InAlO3 (space group R3m) | MACE-MPA-0+D3(BJ) (machine-learned potential) | lowest optical phonon frequency at Γ (imaginary shown as negative) 56.27 1/cm
Mg2CoMnO5 (space group Ima2) | PBE+U | max. atomic spin moment ms 3.190 μB
ordered Hf0.25Zr0.5Ti0.25O2 (space group Cm) | WC | E_f -3.48 eV/atom
zinc-blende MgSe (space group F-43m) | MACE-MPA-0 (machine-learned potential) | modulus of rigidity (Hill average) 19.03 GPa | VRH Young's modulus 50.64 GPa | single-crystal elastic constant C11 65.11 GPa | single-crystal elastic constant C12 42.10 GPa | single-crystal elastic constant C44 26.67 GPa | VRH Poisson's ratio 0.330
ordered W0.75Mo0.25O3 (space group P4), -3% biaxial strain in the (100) plane, other dimensions held | PET-OMat-S (machine-learned potential) | lowest optical phonon frequency at Γ (imaginary shown as negative) -147.4 1/cm
TiSiC2 (space group P63mc) | PET-MAD-S 1.6 (machine-learned potential) | bulk elastic modulus 183 GPa
In3PAs2 (space group I-4m2) | LAK | lowest optical phonon frequency at Γ (imaginary shown as negative) -128.3 1/cm
AgCuMn2Sb2 (space group P-4m2) | LDA (remark: doubtful: it includes the strain energy of another functional's geometry) | E_f 0.36 eV/atom
GeBi2STe3 (space group R3m) | rev-vdW-DF2 | E_f -0.22 eV/atom
TaV2W3 (space group Cmmm), -0.75% uniaxial strain along [100] | LDA | lattice constant a 3.078 Å | lattice parameter b 4.461 Å | unit-cell parameter c 12.91 Å | ρ 15.63 g/cm3 | average nearest-neighbor distance 2.604 Å | shortest V nearest-neighbour distance 2.582 Å
fluorite-type PtIn2 | MS2 | calculated bandgap 0.00 eV
CuHgS2 (space group P-6m2) | PBE+D3(BJ) | average volume per atom 21.2 Å³/atom
Sr2ZrTiO6 (space group P4mm) | PBEsol | E_f -3.29 eV/atom
MnPb (space group Pm-3m) | PBEsol | ρ 10.53 g/cm3 | average nearest-neighbor distance 2.994 Å | lattice constant a 3.457 Å | mean bond length between the Mn site and its 8 nearest neighbours 2.994 Å
KBiTi2Se6 (space group P4/mmm) | PBEsol | calculated bandgap 0.00 eV
Ge2ZnO3 (space group C2/m) | r2SCAN | E_f -1.25 eV/atom
wurtzite indium(III) antimonide (space group P63mc) | PBEsol | lattice constant a 4.600 Å | unit-cell parameter c 7.568 Å | ρ 5.666 g/cm3 | average nearest-neighbor distance 2.822 Å [lab value: InSb (P63mc): a = 4.571, c = 7.522 Å (nanostructure, X-ray diffraction); InSb (cubic, F-43m): density = 5.78 g/cm³]
GaB2N2As (space group Cm) | LDA | shortest N nearest-neighbour distance 1.553 Å | maximum distance from N to its first-shell neighbors 1.760 Å
O2-LiCoO2 (space group P63mc), -0.75% biaxial strain in the (0001) plane | HSE06 | calculated min. direct gap 4.269 eV
ordered Sn0.5Ge0.5Se (space group Pmc21) | MS2 (remark: doubtful) | me* 0.28 mₑ
quartz (silicon dioxide) (space group P3121), -1% biaxial strain in the (0001) plane | Vashishta (force field) (remark: without LO-TO splitting) | top zone-centre optical mode 588 1/cm [lab value: unstrained SiO2 (P3221): highest zone-centre phonon = 1157 cm⁻¹ (1.5 K, infrared reflectivity fit)]
ordered W0.5Mo0.5Ge0.75Si1.25 (space group Pm) | optB88-vdW | E_f -0.03 eV/atom
TlLiI2 (space group P4/mmm) | RPBE | average volume per atom 37.0 Å³/atom
Al4NP2As (space group R3m) | GFN1-xTB (tight binding) | lowest optical phonon frequency at Γ (imaginary shown as negative) 45.76 1/cm
MgY2NiAg (space group Cmmm) | PBEsol | E_f -0.37 eV/atom
KI3 (space group I4/mmm) | PBEsol | average volume per atom 40.5 Å³/atom
strontium titanium oxide (space group R3m) | RPBE (remark: doubtful: it includes the strain energy of another functional's geometry) | E − E(Pm-3m) -3.91 meV per atom
WSSe (space group P-6m2) | r2SCAN (remark: doubtful: it includes the strain energy of another functional's geometry) | E_f -0.72 eV/atom
ordered Si0.5Ge0.5 (space group Pmm2) | SevenNet-l3i5 (machine-learned potential) | average volume per atom 22.0 Å³/atom
Hf8C5 (space group R-3m) | PBE | average volume per atom 15.3 Å³/atom
Mn2PdZn (space group P4/mmm), +2.4% biaxial strain in the (001) plane | r2SCAN (remark: not the ground state) | magnetization M 2.09 Bohr magnetons per atom
Li8Cu3Cr2O10 (space group P1) | PBE+U | magnetization M 0.04 Bohr magnetons per atom